- Zr3N2Se2Br2 (R-3m): r2SCAN+rVV10 cell volume per atom 21.0 A^3/atom
- scheelite-type lead tungsten oxide: r2SCAN+rVV10 density 8.52 g/cm³, energy relative to the most stable decomposition products -74 meV per atom, cohesive energy of the solid 5.92 eV atom⁻¹; vs expt.: density = 8.3 g/cm³ (scheelite, single crystal)
- Li2NaO4Ta (No. 31): DFT-r2SCAN density 4.69 g/cm³, energy relative to the most stable decomposition products 59 meV per atom, cohesive energy of the solid 5.52 eV atom⁻¹
- NbMn6Al2Ge4 (P6/mmm): DFT-r2SCAN maximum on-site magnetic moment 2.43 μ_B, μ_0M_s 0.80 T, magnitude of the spin polarisation P at the Fermi energy 4 %, energy of the lowest non-ferromagnetic order relative to the ferromagnetic state 5 meV per magnetic atom
- orthorhombic stannous selenide (No. 62): vdW-DF-cx E_form -0.45 eV atom⁻¹; vs expt.: formation enthalpy = -21.7 kcal/mol, or -0.471 eV/atom (298 K, hot-zone calorimetry)
- BaYbCdSb2 (Cmc21): DFT-r2SCAN E_form -1.05 eV atom⁻¹
- Ba2HfTiSe6 (Cm): DFT-HSE06 calculated lowest direct bandgap 0.49 eV
- Bi2CuFeO6 (No. 146): r2SCAN+U E_form -1.27 eV atom⁻¹
- Ag2Li10O7 (No. 119): DFT-r2SCAN density 3.71 g/cm³, energy relative to the most stable decomposition products 61 meV per atom, cohesive energy of the solid 3.76 eV atom⁻¹
- Tb2Mg3Ni2 (Cmmm): DFT-PBE E_form -0.28 eV atom⁻¹
- Mn2RhGe2 (Pmma): DFT-r2SCAN (remark: the magnetic order is undecided) maximum on-site magnetic moment 3.77 μ_B, μ_0M_s 0.00 T, magnitude of the spin polarisation P at the Fermi energy 0.0 %, energy of the lowest non-ferromagnetic order relative to the ferromagnetic state -3 meV per magnetic atom
- silicon(IV) selenide (SiSe2) (No. 72): diffusion Monte Carlo on cohesion (with LDA's fixed nodes, against r2SCAN) DMC correction to E_coh 0.02 eV atom⁻¹
- F6Mn2Na (No. 146): r2SCAN+U (remark: the magnetic order is undecided) total magnetic moment per atom 0.00 μ_B/atom
- B2Ru2Ti7 (No. 65): DFT-r2SCAN density 6.13 g/cm³, cohesive energy of the solid 5.85 eV atom⁻¹, density of states at the Fermi level 0.86 per eV per atom
- AuP2Rb5 (No. 166): r2SCAN+rVV10 calculated lowest direct bandgap 1.63 eV
- TaNb4OsSi2 (I4/mcm): DFT-PBE cell volume per atom 16.7 A^3/atom
- MgCoO2 (R-3m): r2SCAN+U total magnetic moment per atom 0.00 μ_B/atom
- H3ISi (No. 36): DFT-HSE06 calculated lowest direct bandgap 5.23 eV
- Fe(OH)Cl2·H2O (P1): r2SCAN+rVV10 cell volume per atom 13.2 A^3/atom
- RbCuH2 (Fd-3m): DFT-r2SCAN E_form -0.14 eV atom⁻¹
- Tc6N (P-31m): DFT-r2SCAN cell volume per atom 13.1 A^3/atom
- BiNaTl2 (No. 225): DFT-r2SCAN E_form -0.19 eV atom⁻¹
- CuLaSi (No. 194): DFT-PBE cell volume per atom 21.6 A^3/atom; vs expt.: volume = 21.41 Å³/atom (diffraction)
- H3ILiN (No. 36): optB86b-vdW total magnetic moment per atom 0.00 μ_B/atom
- FeNaO3 (No. 148): r2SCAN+U density 3.81 g/cm³
- Cs3Mo2Cl9 (P-3m1): r2SCAN+rVV10 E_form -1.79 eV atom⁻¹
- alpha-strontium disilicide: r2SCAN+rVV10 shear elastic modulus 36 GPa, Young's modulus (Y) 91 GPa
- BiLuO6Ra2 (No. 225): r2SCAN+rVV10 cell volume per atom 15.9 A^3/atom
- HfTeSe (P3m1): DFT-HSE06 calculated band-gap energy 0.43 eV
- Be2PtTi (No. 225): DFT-r2SCAN incompressibility 184 GPa
- As2Na2Ni (No. 63): DFT-r2SCAN density 3.83 g/cm³, energy relative to the most stable decomposition products 6 meV per atom, cohesive energy of the solid 2.97 eV atom⁻¹
- Ca3La2Ag5 (R-3m): DFT-r2SCAN cell volume per atom 26.1 A^3/atom